Computed values

[HSE06] monoclinic ordered HgS0.75Te0.25 (#8), at 4 GPa: calculated Eg^dir = 0.309 eV
[PBE+D3(BJ)] monoclinic BaGa2As2 (#14): calculated Eg^dir = 1.319 eV
[vdW-DF2] tetragonal cesium tetrahydroaluminate (#119): calculated Eg^dir = 4.726 eV
[LDA] HfSnS4 (P-3m1), +1.6% uniaxial strain along [11-20]: calculated Eg^dir = 1.532 eV
[PBEsol] Cd3HgZn2Te6 (P3m1), at 1.5 GPa: calculated Eg^dir = 0.277 eV
[r²SCAN] rhombohedral Li7TaO6 (#146): calculated Eg^dir = 5.339 eV
[r²SCANh] tetragonal ordered Mg0.6Zn0.4O (#139): calculated Eg^dir = 4.785 eV
[PBE0@PBE] hexagonal yttrium(III) oxide (#164), +1% biaxial strain in the (11-20) plane: calculated Eg^dir = 6.985 eV; vs measured: unstrained Y2O3 (bixbyite, Ia-3): band gap 5.5 eV
[PBE] orthorhombic SnC2O6 (#21): calculated Eg^dir = 2.132 eV
[PBEsol] rhombohedral ordered Mg0.2Zn0.8O (#160), +1% biaxial strain in the (10-10) plane: calculated Eg^dir = 0.840 eV; vs measured: Mg0.2Zn0.8O (alloy, Fm-3m): smallest direct gap 4.73 eV (film, abstract says band gap)
[B3LYP] monoclinic cadmium metastannate (#8): calculated Eg^dir = 0.461 eV; vs measured: CdSnO3 (Pnma): band gap 3.0 eV (powder)
[r²SCAN] orthorhombic Pb2SnTiO6 (#25): calculated Eg^dir = 2.715 eV
[PBE+D3] hexagonal K5AgSe3 (#189), +1.5% biaxial strain in the (0001) plane, other dimensions held: calculated Eg^dir = 1.105 eV
[GW (G0W0 from PBE)] perovskite potassium trifluorozincate: calculated Eg^dir = 8.932 eV
[PBEsol] monoclinic LuAlTa2O8 (#3): calculated Eg^dir = 3.910 eV
[HSE06] trigonal elemental selenium (#152), -1% biaxial strain in the (0001) plane: calculated Eg^dir = 1.053 eV; vs measured: unstrained Se (P3221): smallest direct gap 1.95 eV (at an unstated temperature)
[HSE06] hexagonal gallium(III) phosphide (#186), on the lattice of GaAs: calculated Eg^dir = 1.221 eV; vs measured: GaP (P63mc): band gap 2.19 eV (nanostructure, film, 10 K, photoluminescence excitation)
[LDA] monoclinic InGa6AlN8 (#6), -1% biaxial strain in the (010) plane: calculated Eg^dir = 1.646 eV
[HSE06@PBE] W2Mo2S7Se (P3m1), +1% biaxial strain in the (0001) plane: calculated Eg^dir = 1.482 eV
[HSE06@PBE] rhombohedral MgSnSSe (#160): calculated Eg^dir = 1.107 eV
[HSE06@PBE] trigonal HfZrS3Se (#156), +2.4% biaxial strain in the (0001) plane: calculated Eg^dir = 2.373 eV
[PBEsol] tetragonal lithium zinc niobate (#91), +1% biaxial strain in the (100) plane: calculated Eg^dir = 2.969 eV
[LDA] orthorhombic GaB3N2P2 (#25) (remark: doubtful: the gap is so narrow that the bands may be crossed or inverted): calculated Eg^dir = 0.443 eV
[r²SCAN] TiSnS4, sheet, on the lattice of ZrSnS4: calculated Eg^dir = 0.960 eV
[PBE0@PBE] GeSi9 (Imm2): calculated Eg^dir = 1.979 eV
[GW (G0W0 from PBE)] monoclinic indium(II) selenide: calculated Eg^dir = 1.827 eV; vs measured: InSe (rhombohedral, R3m): smallest direct gap 1.35 eV
[GW (G0W0 from PBE)] trigonal Sc2Ge2O5 (#164): calculated Eg^dir = 1.487 eV
[HSE06] cubic lead hafnium oxide (#221): calculated Eg^dir = 3.544 eV; vs measured: PbHfO3 (perovskite, Pbam): band gap 3.4 eV (optical measurement)
[PBE0@PBE] zinc-blende ZnS (#216), -0.5% biaxial strain in the (111) plane: calculated Eg^dir = 4.086 eV; vs measured: unstrained ZnS (sphalerite, F-43m): band gap 3.6 eV (at Γ)
[HSE06@PBE] Ga4Te2SeS (Cm): calculated Eg^dir = 1.057 eV
[optB88-vdW] tetragonal ZrGe3O8 (#115): calculated Eg^dir = 2.450 eV
[r²SCAN] Al2SiO5 (C2/c): calculated Eg^dir = 6.913 eV; vs measured: Al2SiO5 (Pnma): band gap 9.1 eV (single crystal, XPS valence edge plus core-level electron energy loss onset)